Relaxed structures from a DFT study of Li on Ta's site in Ta3N5 (Cmcm)

They can include metastable forms and reference structures, such as a clean host or a free molecule. Learned potentials proposed many of the starting structures, and made any amorphous part.

A periodic cell (LiN50Ta29, charge -4), relaxed in r2SCAN with forces of up to 0.18 eV/Å left:
80
Lattice="0 -10.2616 0 0 0 10.2984 -9.6807 -5.1308 0" pbc="T T T"
N -9.679 -12.139 0.631
Ta -3.859 -11.626 0.61
Ta -9.676 -6.47 0.602
Ta -5.812 -6.496 0.616
N -5.773 -12.251 0.719
Ta -7.783 -11.677 0.693
N -3.905 -7.125 0.708
Ta -1.887 -6.548 0.693
N -7.742 -7.101 0.755
N -1.934 -1.966 0.758
N -9.679 -14.942 1.184
N -7.741 -9.777 1.227
N -3.871 -9.778 1.228
N -5.811 -4.646 1.226
N -1.946 -4.647 1.226
Li -9.678 -13.396 2.585
Ta -5.814 -13.333 2.572
N -7.634 -12.542 2.572
Ta -7.767 -8.239 2.571
Ta -3.877 -8.206 2.572
N -5.815 -7.527 2.571
N -2.057 -7.409 2.572
Ta -1.934 -3.111 2.57
N 0 -2.47 2.571
N -3.863 -2.408 2.57
N -7.737 -9.775 3.918
N -3.872 -9.778 3.919
N -5.809 -4.646 3.919
N -1.943 -4.645 3.92
N 0 -9.816 3.969
N -5.774 -12.251 4.422
N -7.742 -7.102 4.385
N -3.906 -7.124 4.433
N -1.937 -1.968 4.383
Ta -7.788 -11.675 4.456
Ta -3.861 -11.625 4.538
N -0.001 -7.009 4.504
Ta -9.679 -6.477 4.546
Ta -5.813 -6.495 4.532
Ta -1.889 -6.545 4.453
Ta -0.002 -8.899 5.655
Ta -7.751 -8.932 5.758
Ta -3.875 -8.88 5.762
Ta -5.808 -3.752 5.76
Ta -1.933 -3.803 5.763
N -7.733 -13.427 5.895
N -9.679 -8.334 5.917
N -5.818 -8.303 5.923
N -1.942 -8.3 5.9
N -3.858 -3.171 5.919
N -7.695 -10.749 6.379
N -3.868 -10.746 6.376
N -9.678 -5.617 6.401
N -5.81 -5.615 6.375
N -1.987 -5.62 6.38
N -5.799 -12.981 7.721
N -9.674 -12.881 7.72
Ta -7.755 -12.273 7.724
Ta -3.849 -12.292 7.724
N -3.876 -7.853 7.723
N -7.741 -7.821 7.722
Ta -5.807 -7.162 7.724
Ta -9.668 -7.145 7.723
Ta -1.895 -7.146 7.723
N -1.934 -2.691 7.721
N -9.676 -5.621 9.043
N -7.687 -10.749 9.064
N -3.866 -10.747 9.065
N -5.808 -5.615 9.066
N -1.982 -5.619 9.063
N -7.735 -13.43 9.548
N -9.68 -8.336 9.525
N -5.818 -8.304 9.523
N -1.941 -8.302 9.546
N -3.859 -3.174 9.525
Ta -7.753 -8.93 9.681
Ta -3.877 -8.88 9.68
Ta -5.811 -3.753 9.682
Ta -1.935 -3.803 9.681
Ta -0.003 -8.901 9.795

A periodic cell (LiN50Ta29, charge -2), relaxed in r2SCAN with forces of up to 0.51 eV/Å left:
80
Lattice="0 -10.2616 0 0 0 10.2984 -9.6807 -5.1308 0" pbc="T T T"
Ta -3.851 -11.633 0.632
N -0.002 -7.198 0.616
Ta -5.819 -6.5 0.628
Ta -9.674 -6.447 0.642
N -5.79 -12.241 0.714
Ta -7.763 -11.69 0.697
N -3.892 -7.121 0.706
Ta -1.909 -6.559 0.696
N -7.734 -7.126 0.766
N -1.939 -1.989 0.766
N -7.768 -9.807 1.222
N -3.875 -9.773 1.227
N -1.91 -4.673 1.219
N -5.812 -4.64 1.224
N -0.003 -10.199 1.931
Ta -5.814 -13.332 2.571
N -7.651 -12.544 2.569
Ta -7.778 -8.259 2.574
Ta -3.877 -8.204 2.572
Li -0.004 -8.097 2.574
N -9.68 -7.774 2.569
N -5.795 -7.517 2.574
N -2.043 -7.399 2.569
Ta -1.908 -3.125 2.573
N -3.882 -2.393 2.571
N -0.004 -10.196 3.271
N -7.75 -9.804 3.922
N -3.869 -9.774 3.918
N -1.926 -4.67 3.924
N -5.808 -4.641 3.921
N -5.79 -12.242 4.425
N -7.737 -7.125 4.377
N -3.892 -7.122 4.436
Ta -1.913 -6.553 4.449
N -1.94 -1.992 4.377
Ta -7.763 -11.685 4.45
Ta -3.853 -11.632 4.519
N -0.003 -7.193 4.508
Ta -5.823 -6.499 4.516
Ta -9.677 -6.452 4.556
Ta -7.768 -8.907 5.746
Ta -3.905 -8.886 5.748
Ta -1.922 -3.774 5.745
Ta -5.78 -3.756 5.751
N -7.707 -13.441 5.94
Ta -0.002 -8.703 5.894
N -9.679 -8.263 5.915
N -5.836 -8.301 5.932
N -1.969 -8.309 5.946
N -3.845 -3.168 5.924
N 0 -0.39 6.306
N -7.724 -10.741 6.364
N -3.863 -10.738 6.369
N -5.813 -5.606 6.371
N -1.97 -5.608 6.365
N -9.679 -12.891 7.71
N -5.755 -12.91 7.721
Ta -7.609 -12.196 7.723
Ta -3.81 -12.249 7.726
N -7.781 -7.781 7.725
N -3.919 -7.79 7.722
Ta -9.667 -7.058 7.74
Ta -5.845 -7.126 7.721
Ta -2.055 -7.068 7.721
N -1.895 -2.648 7.723
N -7.697 -10.739 9.07
N -3.853 -10.738 9.073
N -5.806 -5.607 9.072
N -1.987 -5.606 9.069
N -9.675 -5.522 9.167
N -7.709 -13.443 9.498
Ta -0.005 -8.699 9.512
N -5.836 -8.302 9.515
N -1.97 -8.311 9.494
N -3.845 -3.168 9.524
N 0 -3.134 9.532
Ta -7.769 -8.907 9.701
Ta -3.91 -8.884 9.693
Ta -5.782 -3.756 9.689
Ta -1.924 -3.776 9.7

A periodic cell (LiN50Ta29), relaxed in r2SCAN with forces of up to 0.30 eV/Å left:
80
Lattice="0 -10.2616 0 0 0 10.2984 -9.6807 -5.1308 0" pbc="T T T"
Ta -9.669 -6.739 0.549
Ta -3.87 -11.627 0.636
N -0.003 -7.2 0.591
Ta -5.794 -6.491 0.629
N -5.79 -12.246 0.714
Ta -7.757 -11.697 0.699
N -3.89 -7.126 0.706
Ta -1.915 -6.563 0.699
N -7.724 -7.088 0.802
N -1.949 -1.966 0.791
N -7.748 -9.804 1.215
N -3.878 -9.772 1.229
N -1.935 -4.672 1.215
N -5.804 -4.636 1.229
N -0.016 -10.003 1.966
Li -0.004 -7.967 2.542
N -0.001 -2.649 2.523
Ta -5.809 -13.334 2.576
N -7.66 -12.547 2.567
Ta -7.762 -8.275 2.584
Ta -3.885 -8.208 2.574
N -5.796 -7.521 2.583
N -2.036 -7.401 2.567
Ta -1.931 -3.142 2.581
N -3.882 -2.401 2.585
N -0.013 -0.026 3.127
N -7.767 -9.794 3.938
N -3.882 -9.763 3.918
N -1.906 -4.662 3.937
N -5.791 -4.632 3.923
N -7.762 -7.045 4.345
N -1.918 -1.92 4.35
N -5.793 -12.231 4.428
N -3.889 -7.113 4.437
Ta -1.91 -6.565 4.444
Ta -7.767 -11.7 4.452
Ta -3.865 -11.614 4.518
N -0.003 -7.222 4.494
Ta -5.807 -6.485 4.516
Ta -9.674 -6.531 4.632
Ta -7.762 -8.935 5.761
Ta -3.917 -8.878 5.752
Ta -1.927 -3.799 5.756
Ta -5.767 -3.745 5.754
N -7.704 -13.431 5.928
Ta -0.005 -8.702 5.919
N -5.856 -8.29 5.915
N -1.971 -8.305 5.931
N -9.679 -8.244 5.902
N -3.824 -3.158 5.912
N -7.734 -10.739 6.378
N -3.862 -10.732 6.371
N -5.811 -5.598 6.369
N -1.967 -5.607 6.376
N -9.676 -5.516 6.366
N -5.74 -12.913 7.716
Ta -7.592 -12.221 7.72
Ta -3.795 -12.237 7.723
N -7.796 -7.779 7.741
N -3.933 -7.795 7.715
N 0.001 -7.747 7.711
Ta -5.859 -7.111 7.716
Ta -2.071 -7.084 7.716
Ta -9.666 -7.026 7.721
N -1.875 -2.647 7.742
N -7.676 -10.746 9.057
N -3.855 -10.742 9.082
N -5.81 -5.611 9.075
N -2.001 -5.616 9.06
N -9.674 -5.535 9.277
N -7.704 -13.437 9.499
Ta -0.007 -8.684 9.481
N -5.835 -8.296 9.523
N -1.973 -8.311 9.495
N -3.848 -3.173 9.524
N -9.678 -8.284 9.574
Ta -7.716 -8.948 9.684
Ta -3.906 -8.886 9.693
Ta -5.783 -3.762 9.694
Ta -1.974 -3.812 9.684

A periodic cell (LiN50Ta29, atomic moments summing to 1.4 μB), relaxed in r2SCAN with forces of up to 0.97 eV/Å left:
80
Lattice="0 -10.2616 0 0 0 10.2984 -9.6807 -5.1308 0" pbc="T T T"
Ta -3.863 -11.63 0.633
N -0.003 -7.203 0.615
Ta -9.673 -6.651 0.564
Ta -5.806 -6.496 0.629
N -5.786 -12.247 0.719
Ta -7.753 -11.696 0.7
N -3.894 -7.126 0.71
Ta -1.919 -6.562 0.702
N -7.735 -7.111 0.789
N -1.938 -1.979 0.786
N -7.77 -9.807 1.218
N -3.879 -9.777 1.23
N -1.912 -4.673 1.216
N -5.807 -4.643 1.229
N -0.006 -10.014 1.889
N -7.652 -12.54 2.573
Ta -7.749 -8.285 2.578
Ta -3.878 -8.217 2.576
Li -0.003 -7.941 2.562
N -5.799 -7.54 2.576
N -2.039 -7.396 2.574
Ta -1.943 -3.153 2.577
Ta -5.815 -3.083 2.578
N 0 -2.6 2.559
N -3.88 -2.417 2.576
N 0 -10.186 3.123
N -7.773 -9.812 3.929
N -3.868 -9.777 3.922
N -1.899 -4.678 3.932
N -5.81 -4.646 3.928
N -5.79 -12.245 4.433
N -7.739 -7.118 4.36
N -3.892 -7.126 4.441
N -1.937 -1.983 4.362
Ta -7.759 -11.7 4.462
Ta -3.862 -11.63 4.521
N -0.003 -7.24 4.532
Ta -9.677 -6.573 4.53
Ta -1.917 -6.567 4.456
Ta -5.813 -6.5 4.523
Ta -7.755 -8.925 5.752
Ta -3.912 -8.889 5.754
Ta -5.774 -3.758 5.759
Ta -1.933 -3.79 5.753
N -5.847 -8.306 5.933
N -9.678 -8.219 5.878
N -3.833 -3.174 5.926
N -7.7 -13.443 5.958
Ta -0.004 -8.665 5.974
N -1.976 -8.313 5.961
N -9.678 -5.513 6.214
N -7.726 -10.742 6.374
N -3.86 -10.745 6.368
N -5.811 -5.612 6.37
N -1.972 -5.609 6.375
N -5.737 -12.909 7.726
Ta -7.58 -12.202 7.73
Ta -3.793 -12.242 7.724
N -7.81 -7.772 7.725
N -3.936 -7.792 7.727
N 0 -7.722 7.74
Ta -5.863 -7.12 7.721
Ta -2.082 -7.07 7.728
Ta -9.667 -6.996 7.702
N -1.864 -2.638 7.726
N -7.689 -10.737 9.069
N -3.85 -10.744 9.082
N -5.815 -5.613 9.077
N -1.993 -5.606 9.071
N -9.675 -5.518 9.228
N -7.702 -13.439 9.502
Ta -0.005 -8.672 9.511
N -5.844 -8.302 9.519
N -1.975 -8.31 9.499
N -3.84 -3.176 9.524
N -9.679 -8.231 9.563
Ta -7.738 -8.928 9.692
Ta -3.908 -8.888 9.695
Ta -5.781 -3.764 9.695
Ta -1.955 -3.793 9.69

A periodic cell (LiN50Ta29, charge +2), relaxed in r2SCAN with forces of up to 0.42 eV/Å left:
80
Lattice="0 -10.2616 0 0 0 10.2984 -9.6807 -5.1308 0" pbc="T T T"
Ta -9.678 -6.814 0.5
Ta -3.875 -11.624 0.632
N -0.004 -7.26 0.609
Ta -5.797 -6.495 0.629
N -5.796 -12.252 0.717
Ta -7.745 -11.704 0.691
N -3.886 -7.132 0.711
Ta -1.927 -6.572 0.695
N -7.733 -7.071 0.808
N -1.944 -1.939 0.804
N -7.77 -9.802 1.211
N -3.877 -9.778 1.231
N -1.909 -4.669 1.209
N -5.811 -4.647 1.227
N -9.629 -15.037 2.004
N -7.666 -12.545 2.573
Ta -7.727 -8.277 2.571
Ta -3.875 -8.222 2.574
N -5.796 -7.559 2.573
Li -0.003 -7.648 2.573
N -2.022 -7.402 2.573
Ta -5.817 -3.089 2.574
Ta -1.968 -3.15 2.571
N -0.001 -2.501 2.574
N -3.882 -2.436 2.571
N -9.632 -15.031 3.122
N -7.768 -9.802 3.936
N -3.867 -9.779 3.917
N -1.906 -4.669 3.938
N -5.811 -4.646 3.922
N -7.733 -7.071 4.338
N -1.946 -1.944 4.344
N -5.796 -12.252 4.427
N -3.886 -7.132 4.434
Ta -7.748 -11.703 4.46
Ta -3.876 -11.624 4.518
N -0.004 -7.26 4.536
Ta -1.929 -6.569 4.454
Ta -5.8 -6.494 4.521
Ta -9.679 -6.811 4.644
Ta -7.7 -8.963 5.768
Ta -3.907 -8.896 5.751
Ta -5.781 -3.768 5.754
Ta -1.99 -3.827 5.771
N -9.678 -8.273 5.864
N -5.843 -8.306 5.925
N -3.842 -3.179 5.92
N -7.702 -13.45 5.954
Ta -0.006 -8.669 5.984
N -1.977 -8.324 5.957
N 0.001 -0.403 6.187
N -7.701 -10.755 6.383
N -3.871 -10.751 6.362
N -5.807 -5.619 6.366
N -1.997 -5.623 6.382
N -5.727 -12.917 7.724
Ta -7.565 -12.233 7.724
Ta -3.788 -12.232 7.725
N -7.836 -7.762 7.723
N -3.949 -7.8 7.724
N -0.002 -7.715 7.723
Ta -5.876 -7.109 7.723
Ta -2.101 -7.097 7.724
Ta -9.671 -6.924 7.723
N -1.844 -2.633 7.723
N -7.698 -10.756 9.061
N -3.859 -10.751 9.082
N -5.809 -5.62 9.079
N -1.994 -5.623 9.063
N -9.679 -5.535 9.257
N -7.703 -13.451 9.492
Ta -0.007 -8.67 9.459
N -5.845 -8.307 9.522
N -1.979 -8.322 9.49
N -3.843 -3.179 9.529
N -9.679 -8.277 9.581
Ta -7.703 -8.965 9.675
Ta -3.909 -8.896 9.693
Ta -5.783 -3.771 9.692
Ta -1.992 -3.828 9.673

A periodic cell (LiN50Ta29, charge -1, atomic moments summing to 0.7 μB), relaxed in r2SCAN with forces of up to 1.29 eV/Å left:
80
Lattice="0 -10.2616 0 0 0 10.2984 -9.6807 -5.1308 0" pbc="T T T"
Ta -3.86 -11.63 0.635
N -0.002 -7.173 0.613
Ta -9.668 -6.618 0.57
Ta -5.805 -6.495 0.628
N -5.783 -12.242 0.717
Ta -7.756 -11.69 0.705
N -3.897 -7.122 0.708
Ta -1.914 -6.557 0.704
N -7.734 -7.112 0.783
N -1.938 -1.985 0.778
N -7.76 -9.802 1.221
N -3.876 -9.774 1.232
N -1.918 -4.67 1.22
N -5.805 -4.639 1.231
N -0.024 -10.044 1.833
Li -0.003 -8.019 2.537
N -9.679 -7.775 2.545
Ta -5.809 -13.333 2.579
N -7.646 -12.539 2.57
Ta -7.765 -8.274 2.59
Ta -3.881 -8.206 2.577
N -5.801 -7.524 2.581
N -2.048 -7.393 2.571
Ta -1.919 -3.14 2.584
N -3.875 -2.401 2.581
N -0.013 -0.032 3.094
N -7.766 -9.803 3.933
N -3.872 -9.77 3.922
N -1.908 -4.67 3.935
N -5.806 -4.638 3.926
N -5.791 -12.238 4.433
N -7.749 -7.095 4.372
N -3.891 -7.119 4.443
N -1.927 -1.963 4.373
Ta -7.771 -11.697 4.46
Ta -3.858 -11.623 4.524
N -0.002 -7.224 4.499
Ta -1.907 -6.563 4.456
Ta -9.675 -6.451 4.52
Ta -5.815 -6.491 4.522
Ta -7.767 -8.915 5.754
Ta -3.91 -8.883 5.755
Ta -5.775 -3.751 5.759
Ta -1.921 -3.78 5.751
N -7.709 -13.437 5.945
Ta -0.004 -8.711 5.927
N -5.843 -8.3 5.93
N -1.968 -8.307 5.949
N -9.679 -8.238 5.91
N -3.836 -3.165 5.923
N -9.679 -5.521 6.327
N -7.738 -10.741 6.373
N -3.86 -10.737 6.374
N -5.81 -5.604 6.373
N -1.96 -5.608 6.373
N -9.679 -12.893 7.737
N -5.752 -12.917 7.723
Ta -7.606 -12.206 7.729
Ta -3.806 -12.249 7.726
N -7.786 -7.779 7.731
N -3.923 -7.796 7.725
Ta -9.667 -7.05 7.691
Ta -5.85 -7.123 7.721
Ta -2.059 -7.073 7.725
N -1.889 -2.648 7.732
N -7.679 -10.739 9.068
N -3.851 -10.741 9.082
N -5.813 -5.609 9.077
N -2.005 -5.61 9.07
N -9.674 -5.524 9.234
N -7.708 -13.435 9.51
Ta -0.008 -8.689 9.532
N -5.837 -8.298 9.521
N -1.971 -8.308 9.506
N -3.847 -3.171 9.524
N -9.679 -8.264 9.553
Ta -7.743 -8.927 9.696
Ta -3.907 -8.886 9.695
Ta -5.783 -3.759 9.696
Ta -1.948 -3.791 9.694

A periodic cell (LiN50Ta29, charge +1, atomic moments summing to 0.7 μB), relaxed in r2SCAN with forces of up to 0.52 eV/Å left:
80
Lattice="0 -10.2616 0 0 0 10.2984 -9.6807 -5.1308 0" pbc="T T T"
Ta -9.675 -6.746 0.541
Ta -3.873 -11.626 0.632
N -0.002 -7.221 0.602
Ta -5.796 -6.496 0.627
N -5.792 -12.248 0.716
Ta -7.754 -11.698 0.696
N -3.887 -7.129 0.709
Ta -1.917 -6.566 0.699
N -7.732 -7.084 0.803
N -1.943 -1.956 0.798
N -7.77 -9.801 1.213
N -3.88 -9.777 1.23
N -1.911 -4.669 1.211
N -5.805 -4.644 1.226
N -9.679 -15.134 1.975
N -7.66 -12.541 2.573
Ta -7.732 -8.279 2.571
Ta -3.877 -8.219 2.575
Li -0.001 -7.866 2.573
N -5.794 -7.547 2.573
N -2.03 -7.398 2.573
Ta -1.962 -3.15 2.57
Ta -5.816 -3.087 2.573
N -0.001 -2.554 2.572
N -3.884 -2.426 2.572
N -9.677 -15.138 3.16
N -7.763 -9.8 3.934
N -3.871 -9.777 3.919
N -1.907 -4.668 3.936
N -5.804 -4.644 3.923
N -7.733 -7.085 4.342
N -1.945 -1.958 4.347
N -5.793 -12.248 4.428
N -3.889 -7.129 4.436
Ta -1.919 -6.564 4.448
Ta -7.757 -11.698 4.455
Ta -3.874 -11.627 4.519
N -0.003 -7.223 4.544
Ta -5.799 -6.495 4.522
Ta -9.677 -6.743 4.598
Ta -7.722 -8.949 5.764
Ta -3.908 -8.89 5.751
Ta -5.777 -3.762 5.753
Ta -1.968 -3.813 5.766
N -7.701 -13.44 5.949
N -9.678 -8.252 5.871
N -5.844 -8.301 5.928
N -3.838 -3.174 5.923
Ta -0.005 -8.668 5.963
N -1.976 -8.315 5.953
N -9.678 -5.528 6.19
N -7.704 -10.746 6.381
N -3.867 -10.746 6.364
N -5.809 -5.613 6.367
N -1.998 -5.615 6.38
N -5.731 -12.914 7.724
Ta -7.572 -12.221 7.726
Ta -3.79 -12.235 7.725
N -7.824 -7.759 7.723
N -3.942 -7.798 7.724
N -0.001 -7.728 7.723
Ta -5.868 -7.111 7.723
Ta -2.09 -7.086 7.723
Ta -9.668 -6.948 7.723
N -1.852 -2.63 7.723
N -7.689 -10.745 9.062
N -3.857 -10.746 9.08
N -5.807 -5.613 9.077
N -1.993 -5.615 9.065
N -9.676 -5.526 9.251
N -7.702 -13.442 9.498
Ta -0.006 -8.666 9.482
N -5.845 -8.301 9.521
N -1.976 -8.315 9.496
N -3.839 -3.176 9.524
N -9.679 -8.257 9.572
Ta -7.723 -8.948 9.68
Ta -3.91 -8.89 9.693
Ta -5.779 -3.764 9.693
Ta -1.97 -3.813 9.678

A periodic cell (LiN50Ta29, charge -4), relaxed in r2SCAN with forces of up to 0.16 eV/Å left:
80
Lattice="0 -10.2616 0 0 0 10.2984 -9.6807 -5.1308 0" pbc="T T T"
Ta -7.751 -11.641 0.61
Ta -3.86 -11.641 0.623
Ta -9.677 -6.488 0.619
Ta -5.81 -6.511 0.625
Ta -1.916 -6.511 0.609
N 0 -7.079 0.724
N -5.8 -12.24 0.757
N -7.746 -7.094 0.765
N -3.879 -7.108 0.757
N -1.935 -1.963 0.764
N -9.679 -14.897 1.174
N -7.748 -9.793 1.234
N -3.9 -9.787 1.229
N -5.788 -4.656 1.228
N -1.942 -4.662 1.232
N -0.004 -2.493 2.546
N -7.725 -12.714 2.565
Ta -7.778 -8.26 2.591
Ta -0.011 -8.28 2.642
Ta -3.893 -8.243 2.575
N -5.823 -7.559 2.564
N -1.957 -7.592 2.568
Ta -5.81 -3.111 2.581
Ta -1.927 -3.131 2.591
N -3.861 -2.421 2.565
N 0.001 -9.784 3.807
N -7.683 -9.783 3.934
N -3.874 -9.776 3.922
N -1.997 -4.654 3.932
N -5.8 -4.646 3.921
N 0.001 -6.94 4.268
N -5.782 -12.232 4.365
N -7.759 -7.079 4.378
N -3.9 -7.093 4.362
N -1.925 -1.955 4.383
Ta -3.851 -11.623 4.543
Ta -5.827 -6.49 4.545
Ta -7.774 -11.693 4.57
Ta -1.907 -6.565 4.572
Ta -9.679 -6.365 4.59
Ta -7.752 -8.91 5.743
Ta -1.925 -3.779 5.739
Li -9.658 -14.033 5.762
Ta -3.842 -8.858 5.768
Ta -5.836 -3.724 5.773
N -7.696 -13.345 5.906
N -9.678 -8.415 5.924
N -5.806 -8.273 5.908
N -1.985 -8.214 5.907
N -3.867 -3.144 5.912
N -7.724 -10.733 6.396
N -3.852 -10.735 6.378
N -9.673 -5.704 6.382
N -5.83 -5.604 6.378
N -1.944 -5.604 6.395
N -5.775 -12.986 7.745
Ta -7.77 -12.318 7.67
Ta -3.85 -12.284 7.717
N -7.739 -7.838 7.737
Ta -5.813 -7.154 7.719
Ta -1.891 -7.19 7.669
Ta -9.672 -7.114 7.651
N -1.935 -2.702 7.736
N -3.902 -7.855 7.751
N -9.676 -12.825 7.858
N -7.701 -10.751 9.078
N -3.88 -10.745 9.072
N -9.677 -5.628 9.075
N -5.794 -5.615 9.073
N -1.972 -5.623 9.077
N -7.721 -13.444 9.541
N -1.956 -8.318 9.539
Ta -0.005 -8.887 9.635
N -5.823 -8.287 9.554
N -3.858 -3.155 9.554
N -0.001 -3.199 9.578
Ta -7.771 -8.908 9.673
Ta -3.89 -8.889 9.672
Ta -5.802 -3.759 9.674
Ta -1.922 -3.78 9.67

A periodic cell (LiN50Ta29, charge -2), relaxed in r2SCAN with forces of up to 0.16 eV/Å left:
80
Lattice="0 -10.2616 0 0 0 10.2984 -9.6807 -5.1308 0" pbc="T T T"
Ta -7.702 -11.653 0.602
Ta -3.839 -11.637 0.641
Ta -9.669 -6.55 0.64
Ta -5.82 -6.505 0.634
Ta -1.959 -6.52 0.601
N -9.678 -12.358 0.71
N -5.787 -12.232 0.757
N -7.732 -7.128 0.787
N -3.882 -7.102 0.76
N -1.937 -2.003 0.78
N -7.759 -9.815 1.231
N -3.876 -9.781 1.238
N -1.921 -4.685 1.23
N -5.8 -4.649 1.236
N -9.677 -15.179 1.805
N -7.718 -12.654 2.574
Ta -7.767 -8.29 2.597
Ta -3.894 -8.236 2.589
Ta -0.008 -8.137 2.615
N -9.679 -7.735 2.563
N -5.805 -7.57 2.575
N -1.954 -7.528 2.579
Ta -1.922 -3.158 2.594
Ta -5.798 -3.103 2.594
N -3.868 -2.428 2.576
N -9.672 -15.153 3.264
N -3.865 -9.776 3.928
N -5.796 -4.644 3.927
N -7.709 -9.802 3.955
N -1.959 -4.671 3.95
N -9.676 -12.215 4.352
N -5.781 -12.231 4.386
N -7.746 -7.093 4.372
N -3.89 -7.095 4.384
N -1.924 -1.969 4.378
Ta -3.844 -11.622 4.543
Ta -5.822 -6.489 4.545
Ta -7.755 -11.705 4.583
Ta -1.917 -6.57 4.585
Ta -9.671 -6.434 4.595
Ta -7.742 -8.901 5.747
Ta -1.923 -3.766 5.74
Ta -3.852 -8.866 5.776
Ta -5.812 -3.731 5.779
N -7.673 -13.355 5.934
N -9.671 -8.293 5.902
N -5.816 -8.281 5.927
N -1.992 -8.223 5.936
N -3.845 -3.151 5.929
Li -9.679 -13.873 5.994
N -9.671 -5.62 6.301
N -7.732 -10.725 6.409
N -3.843 -10.734 6.381
N -5.827 -5.603 6.379
N -1.931 -5.593 6.407
Ta -7.686 -12.3 7.661
Ta -3.822 -12.265 7.728
N -7.768 -7.791 7.742
Ta -1.969 -7.17 7.659
Ta -5.831 -7.137 7.725
Ta -9.666 -7.023 7.66
N -1.895 -2.656 7.745
N -5.755 -12.955 7.754
N -9.673 -12.859 7.836
N -3.911 -7.828 7.761
N -7.707 -10.751 9.082
N -3.868 -10.744 9.086
N -5.789 -5.615 9.082
N -1.958 -5.622 9.083
N -9.674 -5.547 9.225
N -7.698 -13.448 9.541
Ta -0.001 -8.724 9.491
N -5.832 -8.291 9.549
N -1.97 -8.32 9.537
N -3.841 -3.161 9.55
N -9.674 -8.276 9.579
Ta -7.766 -8.907 9.683
Ta -3.902 -8.894 9.683
Ta -5.778 -3.766 9.684
Ta -1.915 -3.772 9.678

A periodic cell (LiN50Ta29), relaxed in r2SCAN with forces of up to 1.28 eV/Å left:
80
Lattice="0 -10.2616 0 0 0 10.2984 -9.6807 -5.1308 0" pbc="T T T"
Ta -7.694 -11.672 0.599
Ta -3.859 -11.639 0.639
Ta -5.81 -6.509 0.643
Ta -1.975 -6.538 0.603
N 0 -7.095 0.73
Ta -9.674 -6.492 0.682
N -5.79 -12.254 0.768
N -7.753 -7.109 0.766
N -3.887 -7.124 0.765
N -1.927 -1.982 0.768
N -9.679 -14.905 1.227
N -7.718 -9.824 1.242
N -3.869 -9.799 1.244
N -5.81 -4.667 1.241
N -1.98 -4.692 1.243
Ta -0.009 -8.138 2.489
N -0.001 -2.526 2.511
N -7.729 -12.717 2.563
Ta -7.686 -8.326 2.559
Ta -3.884 -8.269 2.592
N -5.805 -7.602 2.562
N -1.951 -7.589 2.562
Ta -2.011 -3.195 2.562
Ta -5.819 -3.139 2.593
N -3.879 -2.466 2.572
N -9.676 -15.058 3.863
N -3.872 -9.79 3.941
N -5.817 -4.661 3.939
N -7.708 -9.79 3.966
N -1.955 -4.658 3.964
N 0.001 -7.068 4.272
N -5.801 -12.24 4.38
N -7.723 -7.111 4.359
N -3.88 -7.102 4.371
N -1.958 -1.976 4.366
Ta 0 -1.652 4.373
Ta -7.775 -11.698 4.59
Ta -3.889 -11.633 4.554
Ta -1.901 -6.569 4.59
Ta -5.79 -6.501 4.565
N -9.679 -15.117 5.128
Ta -7.722 -8.9 5.771
Ta -3.841 -8.878 5.79
Ta -1.956 -3.769 5.77
Ta -5.838 -3.744 5.79
N -7.684 -13.336 5.944
N -5.817 -8.298 5.931
N -1.995 -8.204 5.941
N -3.856 -3.172 5.933
Li -9.673 -13.453 5.997
N -9.676 -8.13 5.967
N -3.852 -10.755 6.388
N -7.824 -10.721 6.411
N -5.826 -5.623 6.389
N -1.862 -5.589 6.411
Ta -7.741 -12.307 7.696
Ta -3.87 -12.286 7.74
Ta -5.797 -7.157 7.744
Ta -1.925 -7.175 7.696
N -5.774 -12.992 7.764
N -7.73 -7.851 7.784
N -3.901 -7.859 7.772
N -1.944 -2.711 7.779
N -9.678 -12.82 7.891
Ta -9.675 -7.307 7.961
N -9.677 -5.641 8.983
N -7.64 -10.759 9.091
N -3.871 -10.765 9.092
N -5.807 -5.635 9.09
N -2.024 -5.63 9.091
N -7.73 -13.446 9.562
Ta -0.006 -8.867 9.608
N -5.798 -8.308 9.578
N -1.946 -8.323 9.557
N -3.881 -3.176 9.576
N 0.001 -3.244 9.579
Ta -7.672 -8.936 9.696
Ta -3.872 -8.911 9.685
Ta -5.815 -3.783 9.681
Ta -2.014 -3.805 9.697
